DFT results

Ge substituting for Ga in LaY2Ga6 (P-31m) (1 in 18) was studied in SG4, where its DOS within ~0.4 eV of EF equals 0.436 states/eV per atom.
the monoclinic FePtNi(100) surface (C2, monoclinic) (8.5 Å slab) was studied in PBEsol, where its surface formation energy equals 2.16 J/m².
A calcium atom occupying a tin lattice site (CaSn) in LN-type zinc metastannate (substitution level 1/8) was studied in N12, where its total spin magnetic moment of the cell equals 1.999 μB and its highest spin moment of any atom equals 0.198 μB.
A selenium atom occupying a tellurium lattice site (SeTe) (4-fold site) in monoclinic Hf3PTe3 (P21/m, monoclinic) (substitution level 1/12) was studied in HSE06, where its DOS within ~0.4 eV of EF equals 0.283 states/eV per atom.
Ca substituting for Lu in LuCuIn (P31m) (1 in 9) was studied in HSE06, where its substitution energy E_sub equals 0.55 eV.
Within PET-OMat-S (machine-learned potential), a gallium atom occupying a germanium lattice site (GaGe) (site 2 of 4) in monoclinic La2NiCuGe4 (C2, monoclinic) (substitution level 1/16) is found to have a substitution energy E_sub of 0.17 eV.
Within HSE06, hexagonal TaCrGe (P-62m, hexagonal) is found to have a calculated band-gap energy of 0.00 eV.
A neutral N vacancy in PuNTe (P4/nmm) (24-atom cell) was studied in rVV10, where its average displacement of first-nearest-neighbor atoms away from the defect site equals 0.137 Å and its largest displacement of a host atom equals 0.140 Å.
A neutral yttrium vacancy defect (VY) in hexagonal Y3PtAl3Si2 (P-62m, hexagonal) (27-atom host supercell) was studied in optB88-vdW, where its DOS within ~0.4 eV of EF equals 0.332 states/eV per atom.
Within LDA, the (11-20) surface of Co2AuCu3Sn6 (P312) (3.5 Å film) is found to have a DOS within ~0.2 eV of EF of 0.828 states/eV per atom.
Within r2SCAN, the (010) surface of IrCoNiAl3 (Amm2) (4.1 Å film) is found to have a magnetic moment of 0.25 μB per atom.
Within r²SCAN+SOC, Zn substituting for Pd (next to 10 Pd and 2 V) in VPd8 (I4/mmm) (1 in 24) is found to have a DOS within ~0.4 eV of EF of 0.881 states/eV per atom.
the orthorhombic LaRh6In5(010) surface (Cmmm, orthorhombic) (6.8 Å slab) was studied in r2SCAN (remark: doubtful), where its DOS within ~0.2 eV of EF equals 0.617 states/eV per atom.
Within BLYP, MgGaAlO4 (Imma) (remark: doubtful: it includes the strain energy of another functional's geometry) is found to have a formation energy from the elements of -2.62 eV atom⁻¹.
Ti substituting for Nb in Ta3NbW4 (Pmmm) (1 in 4) was studied in PBEsol, where its DOS within ~0.4 eV of EF equals 0.782 states/eV per atom.
Within MS1, a sheet of InSiS3 (P-31m) (2 layers) is found to have an ionization potential (IP) of 6.52 eV.
Within BEEF-vdW, the tetragonal ordered Hf0.5Zr0.5TaSi(100) surface (I4mm, tetragonal) (7.6 Å slab) is found to have a DOS within ~0.2 eV of EF of 1.012 states/eV per atom.
In experiments on YFe4Ge2 (Pnnm), the ordered moment is 0.63 μB (polycrystal, for Fe, 1.5 K, neutron powder diffraction). tetragonal YFe4Ge2 (P42/mnm, tetragonal) was studied in PBEsol, where its DOS within ~0.4 eV of EF equals 0.913 states/eV per atom, its spin polarization near the Fermi level equals -16.78 % and its highest spin moment of any atom equals 0.993 μB.
trigonal NaSrLaF6 (P3, trigonal) was studied in r²SCAN+D3(BJ)-ATM (remark: doubtful: it includes the strain energy of another functional's geometry), where its formation energy from the elements equals -4.12 eV atom⁻¹.
Within PBEsol, trigonal Ta2WCo9 (P-3m1, trigonal) is found to have a formation energy from the elements of -0.22 eV atom⁻¹.
Within LDA, the tetragonal Ti6CoCu(100) surface (I4/mmm, tetragonal) (10.5 Å slab) is found to have a DOS within ~0.2 eV of EF of 1.222 states/eV per atom.
Within TASK, a neutral arsenic vacancy defect (VAs) (site 4 of 5) in monoclinic ordered In0.125Al0.875P0.125As0.875 (Cm, monoclinic) (32-atom host supercell) (remark: doubtful) is found to have a total spin magnetic moment of the cell of 0.999 μB.
Within PBEsol, monoclinic Ti2NbPd8 (C2/m, monoclinic) is found to have a minimum optical phonon frequency ω_min at the Γ point (imaginary modes negative) of 91.06 1/cm.
Within LDA, a neutral tin-on-nickel antisite (SnNi) (next to 6 Sn and 3 Y) in trigonal YNiSn (P31m, trigonal) (27-atom cell, μi = μi(pure element)) (remark: doubtful: it includes the strain energy of another functional's geometry) is found to have an energy of formation of 1.59 eV.
Experiment gives undoped ZrO2 (P21/c) a band gap of 5.5 eV. Cd substituting for Zr in ZrO2 (Pca21) (25% Cd) was studied in r2SCAN, where its calculated widest gap in the density of states around EF equals 3.329 eV and its calculated E_LUMO − E_HOMO equals 0.000 eV.
the hexagonal RbAlPH(11-20) surface (P63mc, hexagonal) (5.9 Å slab) was studied in WC, where its ionization potential (IP) equals 3.16 eV.
Within HSE06, rhombohedral KCdN3O6 (R3, rhombohedral) is found to have a calculated widest gap in the density of states around EF of 4.220 eV and a calculated E_LUMO − E_HOMO of 4.220 eV.
cubic calcium nitride hydride (Fd-3m, cubic) was studied in r²SCAN+D3(BJ), where its formation energy from the elements equals -1.00 eV atom⁻¹.
the hexagonal YbHg2(11-20) surface (P6/mmm, hexagonal) (9.7 Å slab) was studied in HSE03 (remark: doubtful: it includes the strain energy of another functional's geometry), where its surface formation energy equals 0.74 J/m².
The (100) surface of Li2RaSnSe4 (I-42m) (3.6 Å film) was studied in PBEsol, where its conduction band minimum below the vacuum level equals 3.83 eV.
Within r²SCAN+rVV10, tetragonal Mn2IrRhCo2Al2 (P-4m2, tetragonal) is found to have a DOS within ~0.4 eV of EF of 0.601 states/eV per atom, a spin polarization near the Fermi level of 33.44 % and a highest spin moment of any atom of 3.268 μB.
the monoclinic SrAg3Ga2(100) surface (C2/m, monoclinic) (14.8 Å slab) was studied in r2SCAN, where its average nearest-neighbor distance ⟨dNN⟩ equals 2.700 Å, its film thickness t from the outermost nuclear positions equals 12.78 Å and its shortest nearest-neighbor distance equals 2.457 Å.